PBE predicts that K$_2$MgO$_4$Si (F$\bar{4}$3m, No. 216) has a volume of 17.0 Å3/atom.

PBEsol predicts that Cd2HgZnS4 (P3m1) (-3% uniaxial strain along [11-20]) has a volume of 23.3 Å3/atom.

PBE+U predicts that B$_7$Er$_4$EuFe$_2$ (Cmmm, No. 65) has a volume of 15.5 Å3/atom.

PBE+D3(BJ) gives β-indium monoselenide (-4.5% biaxial strain parallel to (0001)) a volume of 27.7 Å3/atom.

PET-OMat-S+D3(BJ) (machine-learned potential) gives SSe$_3$W$_2$ (Cm, No. 8) (-3% biaxial strain parallel to (100)) a volume of 18.6 Å3/atom.

PET-OMat-S (machine-learned potential) predicts that MoO$_6$W (P4/mmm, No. 123) (under an applied pressure of 12 GPa) has a volume of 13.4 Å3/atom.

Experiment gives unstrained AgAlO2 (Pna21) a volume of 12.73 Å³/atom (diffraction). MACE-MPA-0 (machine-learned potential) predicts that orthorhombic silver aluminum oxide (+1.2% biaxial strain parallel to (010)) has a volume of 13.4 Å3/atom.

LDA gives AlN$_2$Sc (P$\bar{3}$m1, No. 164) a volume of 9.5 Å3/atom.

PET-MAD-S 1.6 (machine-learned potential) predicts that Cu3TaSe2S2 (Cmm2) has a volume of 21.8 Å3/atom.

SevenNet-l3i5 (machine-learned potential) predicts that perovskite lanthanum lutetium oxide (uniaxially strained by -1.5% along [010]) has a volume of 14.6 Å3/atom.

vdW-DF-C09 gives KLaNbO$_6$Zr (F$\bar{4}$3m, No. 216) a volume of 13.5 Å3/atom.

r2SCAN predicts that O$_9$Pb$_3$SnTi$_2$ (P4/mmm, No. 123) (under an applied pressure of 12 GPa) has a volume of 12.0 Å3/atom.

PET-OMat-S (machine-learned potential) gives Ag$_3$Au (Pmmn, No. 59) a volume of 17.8 Å3/atom.

WC predicts that Ba$_2$O$_6$TiZr (P4/mmm, No. 123) has a volume of 13.7 Å3/atom.

r2SCAN gives cubic perovskite cesium cadmium fluoride (Pm$\bar{3}$m, No. 221) (uniaxially strained by +2% along [110]) a volume of 18.2 Å3/atom.

PBE gives NiPdRuSi$_6$ (I4mm, No. 107) a volume of 14.9 Å3/atom.

PBEsol predicts that C$_7$Ge$_5$ (Cm, No. 8) (under an applied pressure of 4 GPa) has a volume of 11.7 Å3/atom.

EAM (force field) predicts that AgCo (Pmma, No. 51) has a volume of 14.3 Å3/atom.

PW91 predicts that MgO$_2$Zn (P3m1, No. 156) (under an applied pressure of 4 GPa) has a volume of 11.9 Å3/atom.

Stillinger-Weber (force field) predicts that Cd$_2$Hg$_5$S$_7$ (R3m, No. 160) has a volume of 25.0 Å3/atom.

PBE gives B$_2$Co$_2$FeNi (Cm, No. 8) (-1% biaxial strain parallel to (001)) a volume of 8.8 Å3/atom.

PBEsol predicts that FeLa$_4$Mn$_3$Si$_4$ (Pmm2, No. 25) (-3% biaxial strain parallel to (001)) has a volume of 19.4 Å3/atom.

SevenNet-l3i5 (machine-learned potential) gives AlCu$_4$In$_3$O$_8$ (C2/m, No. 12) a volume of 13.2 Å3/atom.

Experiment gives unstrained MnMoO4 (C2/m) a volume of 14.23 Å³/atom (diffraction). PET-OMat-S (machine-learned potential) predicts that manganese molybdate (MnMoO$_4$) (Cmmm, No. 65) (-0.5% biaxial strain parallel to (010)) has a volume of 11.4 Å3/atom.